First-principles data

AgAl2LiSe8Sn2 (Imm2, No. 44), under uniaxial strain of +1.5% in the [001] direction, other dimensions fixed; DFT-r2SCAN; photon energy at which the absorption coefficient reaches 10 μm⁻¹ 2.558 eV; reflectivity at 589 nm 25.32 %; refractive index n (λ = 589 nm) 2.981; optical constant k at λ = 589 nm 0.342; refractive index n (λ = 193 nm) 1.890; optical constant k at λ = 193 nm 2.260
WSe2 (P-6m2), at 0.5 GPa; rev-vdW-DF2; hole eff. mass (directional harmonic avg.) 0.974 mₑ [experimental value: WSe2 (1H monolayer, P63/mmc): hole mass 0.4 m_e (monolayer, doped, scanning SET compressibility)]
VW8 (I4/mmm, No. 139); BEEF-vdW; heat of formation 0.0 eV/atom
Cr2N5TiW2 (P3m1, No. 156), P3m1 atomic arrangement with 10% mixed pairs; DFT-r2SCAN; N(E) within ~0.4 eV of EF 0.463 states/eV per atom; spin polarization P close to the Fermi level 63.80 %; largest local spin magnetic moment μ_spin 1.689 μB
Co3GaZn2 (P-3m1, No. 164); PET-OMat-S (machine-learned potential); mean atomic volume 12 A^3/atom
Cu3NiPd (C2/c, No. 15); DFT-PBEsol (remark: without LO-TO splitting); maximum zone-center phonon frequency (no LO-TO splitting) 275 cm⁻¹
Pd2Co13 (P-1); DFT-r2SCAN; N(E) within ~0.4 eV of EF 0.842 states/eV per atom; spin polarization P close to the Fermi level -70.19 %; largest local spin magnetic moment μ_spin 1.993 μB
La3NdTe4Cl4 (Pmm2); DFT-HSE06; largest local spin magnetic moment μ_spin 2.880 μB
Cu4GeHg2S4Se4Si (P1, No. 1), (010) plane strained biaxially by -0.8%; DFT-HSE06; maximum distance from Hg to its first-shell neighbors 2.658 Å; out-of-plane strain ε⊥ for the (010) orientation 0.558 %
CuHfLa3Se7 (P63, No. 173); AM05; theoretical Eg (direct) 1.945 eV
Mo4NbTa3 (P4/mmm, No. 123); PET-OMat-S (machine-learned potential); elastic tensor component C44 42.15 GPa; Poisson's ratio from the Hill-averaged bulk and shear moduli 0.378; polycrystalline longitudinal sound velocity 4.868 km s⁻¹; vt (polycrystal) 2.155 km s⁻¹; θD from elastic constants 282.4 K
Ag2CdSnTe4 (I-42m), +1% uniaxial strain along [001]; M11; theoretical Eg (direct) 4.507 eV; median photon energy of the optical transitions 8.506 eV
Ag5Pd4 (C2/m, No. 12), (001) plane strained biaxially by +0.75%; DFT-r2SCAN; maximum distance from Ag to its first-shell neighbors 2.867 Å; out-of-plane strain ε⊥ for the (001) orientation -0.883 %
Nb2PtSe6 (C2/m, No. 12), under 2 GPa; optPBE-vdW; theoretical electronic band gap 0.0 eV
Ni5GaP (P4/mmm); SevenNet-l3i5 (machine-learned potential); bulk elastic modulus 189 GPa
CoPd5 (R32, No. 155), under 12 GPa; PBEsol+SOC; theoretical electronic band gap 0.0 eV
VCo4Ga3 (Cmcm), at 2.5 GPa; SevenNet-0 (machine-learned potential); mean atomic volume 12 A^3/atom
C6H8N8O8 (C2/m), at 6 GPa; DD-PBE0; theoretical electronic band gap 2.0 eV
I5LiNa4 (R-3m, No. 166), (11-20) plane strained biaxially by +1%; DFT-r2SCAN; mean atomic volume 33 A^3/atom
MgCd2Cl6 (C2/m), on the lattice of MgZn2Cl6; G0W0+BSE; lowest direct exciton binding energy 0.663 eV; refractive index at 589 nm including excitonic effects 1.960
AlGaSb5Tl3 (Imm2, No. 44); PET-MAD-S 1.6 (machine-learned potential); Voigt–Reuss–Hill shear modulus 18.80 GPa; E_Hill 49.33 GPa; Poisson's ratio from the Hill-averaged bulk and shear moduli 0.312; polycrystalline longitudinal sound velocity 3.269 km s⁻¹; vt (polycrystal) 1.707 km s⁻¹; θD from elastic constants 175.6 K
C10H12N2O4 (P-1, No. 2); HSE06+D3; a-axis length 4.898 Å; b-axis lattice constant 6.295 Å; c lattice constant 8.137 Å; volumetric mass density 1.526 g/cm^3; mean NN distance 1.132 Å [experimental value: a = 4.954, b = 6.419, c = 8.418 Å (single crystal, 294 K, single-crystal X-ray diffraction, on the paper's own axes)]
GeIrMoRe (F-43m, No. 216), keeping the MoMnIrGe lattice; PET-OMat-S (machine-learned potential); bulk elastic modulus 336 GPa
Ba2GeO4 (Ama2, No. 40); DD-RSH-CAM; theoretical electronic band gap 6.8 eV
F8NbTl (Amm2, No. 38); DFT-r2SCAN; median photon energy of the optical transitions 8.980 eV
C12H12Cl4N2Pd (P-1); vdW-DF3-opt2; effective mass of electrons 1.01 mₑ
AlB2-type Si2U, (10-10) plane strained biaxially by +3%; MS-B86bl; theoretical electronic band gap 0.0 eV
AlV3 (P4/mmm, No. 123); DFT (LDA); theoretical electronic band gap 0.0 eV [experimental value: AlV3 (A15, Pm-3n): band gap 0 eV (a metal, no gap)]
Au2BRh4Sc2 (I4/mmm, No. 139); DFT (LDA); N(E) within ~0.2 eV of EF 0.475 states/eV per atom
Sc2In3AlN6 (P3m1); DFT-r2SCAN; heat of formation -0.9 eV/atom
AlCu2Pt (P4/mmm, No. 123); EAM (force field) (remark: doubtful: it relaxed to a cell whose proportions differ from the given one's by over 8%); Voigt–Reuss–Hill shear modulus 36.23 GPa; E_Hill 99.21 GPa; elastic tensor component C11 161.8 GPa; elastic tensor component C12 105.8 GPa; elastic tensor component C13 117.2 GPa; elastic tensor component C33 135.9 GPa
Li2PbSn (F-43m, No. 216); DFT-HSE06; mean atomic volume 24 A^3/atom